{"formula": "ZnCoF6", "sg": "R-3", "xc": "HSE06", "computed energy band gap [eV]": 2.51}
{"formula": "Pd16CuSe31", "sg": "P1, #1", "xc": "r2SCAN", "computed energy band gap [eV]": 0.00}
{"formula": "4H-SiC", "sg": "P63mc", "xc": "evGW0", "computed energy band gap [eV]": 3.54, "measured": "band gap 3.26 eV (4H polytype)"}
{"formula": "ZrSrTeO6", "sg": "P312, #149", "xc": "r2SCAN", "computed energy band gap [eV]": 3.45}
{"formula": "InNa3S3", "sg": "C2/c, #15", "xc": "DD-r2SCANH with spin-orbit coupling", "computed energy band gap [eV]": 4.43}
{"formula": "UN", "sg": "R-3m", "xc": "r2SCAN", "computed energy band gap [eV]": 0.00, "measured": "UN (Fm-3m): band gap 0 eV (a metal, no gap)"}
{"formula": "HgCs2Te", "sg": "Fm-3m, #225", "xc": "r2SCAN", "computed energy band gap [eV]": 2.11}
{"formula": "Pd6DyLiO8", "sg": "Pm-3, #200", "xc": "r2SCAN", "remark": "4f levels left out", "computed energy band gap [eV]": 0.00}